DFT results

fluorite-type nickel disilicide by PET-OMat-S (machine-learned potential) -> atomic volume 13.3 Å^3/atom [measured: volume = 13.17 Å³/atom (diffraction)]
SrAg2 (space group Imma), neutral Sr vacancy, 24-atom cell, Sr-rich by PET-MAD-S 1.6 (machine-learned potential) -> E_f 2.41 eV
monoclinic ordered WS1.5Se0.5 (space group Cm), nanosheet, 2 ML by r2SCAN+rVV10 (remark: doubtful) -> IP 5.74 eV
orthorhombic ordered Ga0.8Al0.2P (space group Imm2) by PBE+D3 -> atomic volume 20.9 Å^3/atom
WMoS2Te2 (space group P3m1), P substituting for S (next to 3 W), 25% P by r2SCAN+rVV10 (remark: doubtful) -> total magnetic moment per cell 0.481 μB, maximum site-projected spin moment 0.165 μB
BeFeNiSi, film, in (110) orientation,, approx. thickness 8 Å, Ga instead of the outermost Be by DFT (PBEsol) -> density of states within about 0.2 eV of the Fermi energy 0.521 states/eV per atom, degree of spin polarisation around E_F -7.26 %
trigonal ordered Mg0.5Cd0.5S0.5Se0.5 (space group P3m1) by HSE03 -> calculated largest spacing between adjacent energy levels near the Fermi level 2.232 eV, calculated energy separation between the highest filled and lowest empty states 2.232 eV
CdP2SnS6 (space group R-3), sheet, 3 layers by HSE06@PBE -> calculated E_g 2.25 eV
rhombohedral InGaNSb (space group R3m), (11-20) facet, slab thickness = 5.8 Å by DFT (LDA) -> E_surf 0.59 J/m^2
trigonal ordered In0.25Ga0.75S (space group P3m1), Br substitutional on S (Br_S) (site 3 of 4), 1 of 16 replaced by r2SCAN+D3(BJ) -> total magnetic moment per cell 1 μB, maximum site-projected spin moment 0.067 μB
orthorhombic ordered K0.2Na0.8Cl (space group Immm), neutral Cl vacancy (V_Cl) (site 3 of 3), cell size N_atoms = 30 by PBE0 (remark: doubtful) -> total magnetic moment per cell 0.000 μB, maximum site-projected spin moment 0.000 μB
Sn3GeO8 (space group Immm), neutral O vacancy (site 3 of 3), 24-atom cell, from the pure elements by PBE+D3 (remark: doubtful: it includes the strain energy of another functional's geometry) -> E_f 3.54 eV
CuAlH4 (space group Cmmm), (100) surface, 5.9 Å film by PBE+D3(BJ) -> electron affinity (EA) 4.10 eV
simple cubic germanium (space group Pm-3m), (001) facet, slab thickness = 13.5 Å by DFT (r2SCAN) -> E_surf 0.51 J/m^2 [measured: Ge (Fd-3m): surface energy = 1.06 J/m² ({111} implied)]
cubic tungstia, F substitutional on O (F_O), 1 of 24 replaced by DFT (r2SCAN) -> length of lattice vector a 3.813 Å, doped-site bond distance d_avg, averaged over the 2 nearest neighbours 2.002 Å, volumetric strain based on volume per atom 0.385 %
ScB2N3 (space group C2/m), (100) surface, 10.9 Å film by PET-OMAD-S (machine-learned potential) -> E_surf 0.41 J/m^2